Zr2CN (P-6m2) by r2SCAN => formation enthalpy -1.4 eV/atom
SiC (carborundum) (P3m1, No. 156), uniaxial strain ε = -1% along [1-100] by PBEsol => mean atomic volume 11 Å³/atom [expt.: unstrained SiC (27-layer polytype, R3m): volume 10.34 Å³/atom (diffraction)]
CdZnSe2 (R3m) by PET-OMAD-S (machine-learned potential) (remark: without LO-TO splitting) => top zone-centre optical mode 210 1/cm
BaCu2S2 (I4/mmm), -1.5% biaxial strain in the (001) plane by PET-MAD-S 1.6 (machine-learned potential) => mean atomic volume 19 Å³/atom [expt.: unstrained BaCu2S2 (Pnma): volume 19.67 Å³/atom (diffraction)]